DFT results

cubic trivanadium silicide
functional: MS-PBEl
calculated band gap: 0.00 eV
experimental value: band gap = 0 eV (a metal, no gap)

MgZnO2 [Pmmn]
functional: MACE-MPA-0 (machine-learned potential)
energy of formation: -2.13 eV/atom

LaInSe2 [R3m]
functional: DSH+SOC
calculated smallest direct gap: 2.401 eV

SrCa2Mg6Sb6 [P-31m]
functional: PBEsol
mean electron mass: 0.29 m_e

CoIrNi2Cu8 [I4/mmm]
functional: LDA
remark: doubtful: it includes the strain energy of another functional's geometry
energy of formation: 0.10 eV/atom

TlCaRhI6 [P312]
functional: revPBE0
calculated smallest direct gap: 3.164 eV
shear modulus (Hill average): 4.24 GPa
Young's modulus (Hill average): 11.18 GPa
elastic constant C11: 22.51 GPa
elastic constant C12: 11.80 GPa
elastic constant C13: 5.88 GPa

Zr2Sb [P4/nmm]
functional: HSEsol
volume: 21.8 Å³/atom

BaLuTe2 [R-3m]
functional: PBEsol
energy of formation: -1.47 eV/atom

Mg2Te3O [P21]
functional: PBEsol
remark: doubtful
static permittivity: 22.7

BeZn3O4 [I-42m]
functional: PBEsol
lowest optical phonon at the zone centre (negative if imaginary): 138.2 cm⁻¹
mean electronic relative permittivity: 4.365
long-wavelength refractive index (mean over directions): 2.089
birefringence (extraordinary less ordinary index): -0.004

Mg2Pd3Sb [P-3m1], +2.4% biaxial strain in the (0001) plane, other dimensions held
functional: HSE06
remark: without LO-TO splitting
top optical phonon: 243 cm-1

CaNi3B [P4mm]
functional: HSE06
volume: 12.5 Å³/atom

Cu2ZnI3Cl [Cm]
functional: r2SCAN
mean electron mass: 0.27 m_e

molybdenum monophosphide [Fm-3m]
functional: MS1
volume: 15.0 Å³/atom
experimental value: MoP (P-6m2): volume = 14.35 Å³/atom (diffraction)

TaVCu6Zn4 [I4/mmm], at 5 GPa
functional: PBEsol
lowest optical phonon at the zone centre (negative if imaginary): 91.38 cm⁻¹

Y10PN [P2/m], +3% biaxial strain in the (001) plane
functional: PBEsol
lowest optical phonon at the zone centre (negative if imaginary): 35.70 cm⁻¹

AgTeF6 [Fm-3m]
functional: MS-B86bl
density of states within about 0.2 eV of the Fermi level: 0.183 states/eV per atom

H8PNF2 [F-43m]
functional: PBEsol
energy of formation: -0.70 eV/atom

LaPd2Al [R-3m]
functional: WC
density of states within about 0.2 eV of the Fermi level: 0.540 states/eV per atom
mean Fermi velocity: 5.290 10⁵ m/s

PtPd6Au [Fm-3m]
functional: r²SCAN+SOC
energy of formation: -0.05 eV/atom

Zn3InAlS6 [R3]
functional: PBEsol
elastic Debye temperature: 314.8 K

La2PdZnAs2O2 [P-4m2]
functional: MACE-MPA-0 (machine-learned potential)
lowest optical phonon at the zone centre (negative if imaginary): 56.85 cm⁻¹

Sc3Pd2Au [P4/mmm]
functional: LDA
remark: doubtful: it includes the strain energy of another functional's geometry
energy of formation: -0.88 eV/atom

CaCd2As2 [I4/mmm]
functional: r2SCAN
volume: 24.0 Å³/atom
experimental value: CaCd2As2 (P-3m1): volume = 23.99 Å³/atom (diffraction)

MnIrCoGe [F-43m], at 6 GPa
functional: LDA
net moment: 1.26 μB/atom

SrMgZn2Ga2 [P-3m1]
functional: PBEsol
lowest optical phonon at the zone centre (negative if imaginary): 62.99 cm⁻¹
resistivity from phonons at 300 K (in the basal plane): 16.92 μΩ cm
resistivity from phonons at 300 K (along c): 26.08 μΩ cm
electron-phonon coupling constant λ: 0.433
electrons' mean free path at 300 K: 8.506 nm

Pt2Ag3Au3 [Fmmm]
functional: PET-OMAD-S (machine-learned potential)
elastic Debye temperature: 206.5 K

YScAl2N4 [C2/m], +1.2% biaxial strain in the (010) plane
functional: PBEsol
energy relative to the unstrained cell: 3.895 meV/atom
mean in-plane stress, positive in tension: 4.798 GPa

Zr5Sn [Cmmm]
functional: PET-OMat-S (machine-learned potential)
volume: 22.7 Å³/atom

MoWAl [I4mm]
functional: PBEsol
elastic Debye temperature: 398.1 K

K2ZnGeCl6 [R3]
functional: PBEsol
remark: doubtful: two programs disagree under PBEsol
volume: 30.9 Å³/atom

strontium monotelluride [P63/mmc]
functional: PBEsol
volume: 36.6 Å³/atom